Task: estimate the GGA-PBE result for an I(Te) center (next to 2 Ga) in AlGaS2Te (Imm2) (1 in every 6 substituted) (remark: doubtful: it includes the strain energy of another functional's geometry).
Answer: substitution energy E_sub 0.84 eV

Task: estimate the GGA-PBEsol result for P substituting for Se in chalcopyrite CuInSe2 (I-42d) (1 in 16).
Answer: calculated E_LUMO − E_HOMO 0.000 eV

Q: What does DFT-LDA give for a 2D form of HfSTe (P3m1) (4L)?
A: The density of states within about 0.2 eV of the Fermi energy is 0.242 states/eV per atom.

Task: estimate the r²SCAN result for Fe2PdPt5 (Fmmm) (remark: doubtful: it includes the strain energy of another functional's geometry).
Answer: ΔE_f -0.24 eV per atom

Q: What does PBE+D3 give for a N(O) center (1-fold site) in cadmium selenite (Pnma) (dopant: N, 4.17%)?
A: The net spin magnetisation per cell is 1 μB and the largest local spin magnetic moment μ_spin is 0.461 μB.

Q: What does GGA-PBEsol give for Fe2CoPt (Cmcm)?
A: The magnetic moment per atom is 1.84 Bohr magnetons per atom.

Task: estimate the GGA-PBEsol result for RhAl3 (P4/mmm).
Answer: ΔE_f -0.50 eV per atom

Task: estimate the r²SCAN result for Ga2AlAs2Sb (P3m1) (remark: doubtful: it includes the strain energy of another functional's geometry).
Answer: ΔE_f -0.39 eV per atom

Q: What does optB88-vdW give for a 2D form of α-vanadia (2L)?
A: The ionization energy is 8.92 eV.

Task: estimate the PBE+D3(BJ) result for a 2D form of PtPI (P3m1) (4L) (remark: doubtful).
Answer: work function 4.21 eV

Task: estimate the r²SCAN result for the cadmium germanium phosphide chalcopyrite (110) surface (8.1 Å thin film).
Answer: electron affinity χ 4.49 eV
When CdGeP2 (chalcopyrite, I-42d) is measured, the electron affinity is 3.98 eV.

Task: estimate the r²SCAN result for KNa4Cl5 (C2/m).
Answer: calculated largest energy gap near the Fermi level 5.864 eV and calculated E_LUMO − E_HOMO 5.864 eV

Task: estimate the r2SCAN+D3(BJ) result for the Nb3CN2 (11-20) surface (P-6m2) (9.0 Å thin film) (remark: doubtful: it includes the strain energy of another functional's geometry).
Answer: specific surface energy 3.39 J m⁻²

Task: estimate the DFT-LDA result for alpha-germanium monoselenide (Pnma).
Answer: calculated E_g^dir 0.840 eV
Experiment gives it a smallest direct gap of 1.15 eV (single crystal, room-temperature absorption).

Q: What does r²SCAN give for orthorhombic barium germanate (remark: doubtful: it includes the strain energy of another functional's geometry)?
A: The ΔE_f is -2.52 eV per atom.

Task: estimate the AM05 result for a 2D form of indium monotelluride.
Answer: electron affinity χ 3.59 eV